compound & space group & case & theory & remark & result & experiment \\
\hline
cubic Tl$_{2}$BrCl & #225 & - & HSE & - & calculated direct band gap 2.52 eV & - \\
rhombohedral KHoS$_{2}$ & #166 & temperature: 300, carriers: holes, doping: 19 & r²SCAN & - & AMSET hole mobility along the second-best axis at 300 K 22 cm2/V·s; polar optical phonon (POP) fraction of intrinsic hole scattering at 300 K 96 %; AMSET carrier mobility at a p-type doping level of 10¹⁹ cm⁻³ and T = 300 K 21 cm2/V·s; p-type conductivity at p = 10¹⁹ cm⁻³ and 300 K (AMSET) 34 S/cm; hole deformation potential 2.6 eV & - \\
CsCl-type ErAu & - & - & PBEsol, harmonic & - & maximum phonon frequency (PBEsol) 133 1/cm; largest imaginary phonon frequency (PBEsol, given as negative, 0 if none) 0 1/cm; lowest zone-centre optic phonon wavenumber calculated with PBEsol (negative when imaginary) 86 1/cm & - \\
cubic CaLuRh$_{4}$ & #216 & wavelength: 633, thickness: 10 & PBEsol, from the optical spectrum & - & intraband plasma frequency 4.52 eV & - \\
SbCl3 & P63/mmc & - & HSE06+D3 & - & V/N 30.9 Å³/atom & - \\
hexagonal LaMgPd & #189 & - & GGA-PBEsol & - & electrical resistivity at 300 K 58.3 μΩ·cm & - \\
PbNb6S8 & P-3 & - & r2SCAN+rVV10 & - & magnetic moment per atom 0.00 μ_B/atom & - \\
CsI2Br & Pnma & - & r²SCAN & - & formation energy per atom -1.06 eV atom⁻¹ & - \\
triclinic barium metagermanate (BaGeO$_{3}$) & #2 & - & r2SCAN+rVV10 & - & calculated direct band gap 4.13 eV & - \\
ZrSn2 & Fddd & - & r2SCAN+rVV10 & - & magnetic moment per atom 0.00 μ_B/atom & - \\
AgAsSe2 & R-3m & - & HSE & - & V/N 21.5 Å³/atom & volume 22.54 Å³/atom (diffraction) \\
Cs2SbF7 & Fm-3m & - & r²SCAN & without LO-TO splitting & highest-frequency Γ mode without LO–TO splitting 643 1/cm & - \\
SrGeF6 & R-3m & - & r²SCAN & - & formation energy per atom -3.33 eV atom⁻¹ & - \\
trigonal ZnMnO$_{2}$ & #156 & - & r2SCAN+U & - & calculated electronic band gap 0.76 eV & - \\
LaAlSi & P63/mmc & - & GGA-PBEsol & - & phonon contribution to the resistivity at T = 300 K along the best-conducting axis 25.37 μΩ·cm; resistivity anisotropy ρ$_{max}$/ρ$_{min}$ 1.57; electron-phonon resistivity at 77 K in the Ziman approximation 4.02 μΩ·cm; phonon-limited (1/ρ)(dρ/dT) at T = 300 K 0.38 % per K; τ$_{Drude}$(300 K) 26.9 fs; plasma frequency (PBEsol) 2.51 eV & LaAlSi (I41md): plasma energy 1.49 eV (single crystal, 295 K, infrared reflectivity) \\
hexagonal ScAuGe & #186 & - & r²SCAN & - & V/N 18.7 Å³/atom & volume 18.34 Å³/atom (diffraction) \\
rhombohedral Lu(H$_{2}$PO$_{2}$)$_{3}$ & #148 & - & GGA-PBEsol & - & crystallographic density D$_{x}$ 3.15 g/cm3 & - \\
rhombohedral gadolinium nickelate (GdNiO$_{3}$) & #167 & - & r²SCAN & - & formation energy per atom -2.44 eV atom⁻¹ & - \\
LiNiRuGe & P42/mmc & - & r²SCAN & - & crystallographic density D$_{x}$ 8.35 g/cm3; signed distance to the hull of all other phases (positive above) -2 meV per atom; cohesive energy (E$_{coh}$) 4.39 eV atom⁻¹; electronic density of states at the Fermi level N(E$_{F}$) 0.35 per eV per atom & - \\
TlCaF3 & R-3 & - & HSE & - & calculated electronic band gap 5.28 eV & - \\
NaCuSe & P63/mmc & - & HSE & - & calculated electronic band gap 1.22 eV & - \\
hexagonal Zr$_{3}$Nb$_{2}$AlSn$_{3}$ & #193 & - & r²SCAN & - & formation energy per atom -0.54 eV atom⁻¹ & - \\
Heusler MgNi2In & Fm-3m & - & phonons alone in r2SCAN, at 300 K & - & electronic mean free path ℓ at T = 300 K calculated with r²SCAN 15.4 nm & - \\
KNa2S & P-3m1 & - & r²SCAN & - & crystallographic density D$_{x}$ 1.42 g/cm3; signed distance to the hull of all other phases (positive above) 91 meV per atom; cohesive energy (E$_{coh}$) 2.37 eV atom⁻¹; electronic density of states at the Fermi level N(E$_{F}$) 0.22 per eV per atom & - \\